DFT-PBEsol gives the (100) tetragonal UFeAs2 surface in P4/nmm, #129 (3.9 Å film) (remark: doubtful) a total magnetic moment per atom of 0.1 μB/atom.
r2SCAN+SOC predicts that In-site Cd (site 5 of 5) in triclinic In5GaNAs5 in P1, #1 (1 in 10) has a calculated energy separation between the highest filled and lowest empty states of 0.000 eV.
DFT-PBEsol predicts that the (110) cubic NbMnIrAl surface in F-43m, #216 (4.3 Å film) has a surface energy σ of 2.4 J m-2.
DFT-r2SCAN predicts that the (11-20) trigonal ordered Hg0.25Zn0.75Se surface in P3m1, #156 (4.1 Å film) has a conduction band minimum below the vacuum level of 3.5 eV.
DFT-PBEsol gives the (10-11) surface of HoOF in R-3m (6.4 Å film) a total magnetic moment per atom of 1.3 μB/atom.
DFT-PBEsol gives neutral Sb on the Al site (next to 4 Sb) in tetragonal ordered AlP0.2Sb0.8 in I-4, #82 (40-atom cell, from the pure elements) a formation enthalpy of 1.7 eV.
DFT-PBEsol predicts that the (010) orthorhombic MnFe4Ni surface in Amm2, #38 (7.1 Å film) has a total magnetic moment per atom of 2.2 μB/atom.
DFT-r2SCAN gives a (010) thin film of PdZn5 (about 12 Å thick) a vacuum work function of 4.5 eV.
DFT-r2SCAN predicts that C-site B (site 4 of 6) in trigonal Zr2Ta2AlC3 in P3m1, #156 (1 in 24) has an electronic density of states near the Fermi level (within about 0.4 eV) of 0.292 states/eV per atom.
DFT-r2SCAN predicts that the (10-10) hexagonal Zr2V3Ru surface in P63/mmc, #194 (13.6 Å film) has a surface energy σ of 2.4 J m-2.
DFT (LDA) predicts that the (001) cubic NiAl12 surface in Im-3, #204 (3.7 Å film) has a vacuum work function of 4.1 eV.
DFT-r2SCAN gives the (110) tetragonal FePt2Zn surface in P4/mmm, #123 (9.8 Å film) a vacuum work function of 4.8 eV.
DFT-HSE06 predicts that Pt-site Au in delafossite PtCoO2 (1 in 7) (remark: doubtful: it includes the strain energy of another functional's geometry) has a substitutional energy of 1.3 eV.
BLYP gives the (100) surface of W2IrRh in I4/mmm (7.7 Å film) an electronic density of states near the Fermi level (within about 0.2 eV) of 0.985 states/eV per atom.
DFT-PBEsol predicts that a neutral missing O atom in cubic Ba2YbReO6 in Fm-3m, #225 (40-atom cell) has an electronic density of states near the Fermi level (within about 0.4 eV) of 0.908 states/eV per atom.
PET-OMat-S (machine-learned potential) gives tetragonal ZrPt6Ag in P4/mmm, #123 a mean atomic volume of 16 Å3/atom.
DFT-HSE06 predicts that triclinic ordered ZnSnP0.5Sb0.5Bi in P1, #1 (remark: doubtful: it includes the strain energy of another functional's geometry) has a ΔE_mix vs. C2 Zn2Sn2PSb3 and C2 Zn2Sn2PBi3 of -0.543 meV per atom.
DFT-r2SCAN predicts that the (11-20) trigonal FeCo5Pd2 surface in P3m1, #156 (3.8 Å film) has a total magnetic moment per atom of 1.7 μB/atom.
SCAN predicts that Ba-site Sr (8-fold site) in tetragonal Ba2Sc2O5 in P4/mmm, #123 (1 in 8) has a calculated width of the largest electronic gap close to E_F of 1.997 eV and a calculated energy separation between the highest filled and lowest empty states of 1.997 eV.
HSE12 predicts that trigonal ordered W1.5Mo1.5CrN4 in P3m1, #156 has an electronic density of states near the Fermi level (within about 0.4 eV) of 0.263 states/eV per atom.
DFT (LDA) predicts that tetragonal LaCdIn2Al4 in P4/mmm, #123 has an electronic density of states near the Fermi level (within about 0.4 eV) of 0.402 states/eV per atom.
rev-vdW-DF2 predicts that a 2D sheet of monoclinic ordered In0.5Ga0.5S0.75Se0.25 in Cm, #8 (2 layers) has a calculated E_gap of 1.4 eV.
Experimentally, BaNd2CoO5 (Immm) has an ordered moment of 3.08 μB (for Co, 1.5 K, neutron powder diffraction). mTASK gives orthorhombic BaNd2CoO5 in Immm, #71 a largest single-site spin moment (m_max) of 2.844 μB.
r2SCAN+rVV10 predicts that monoclinic AgFeZr2F11 in C2/m, #12 has a largest single-site spin moment (m_max) of 3.570 μB.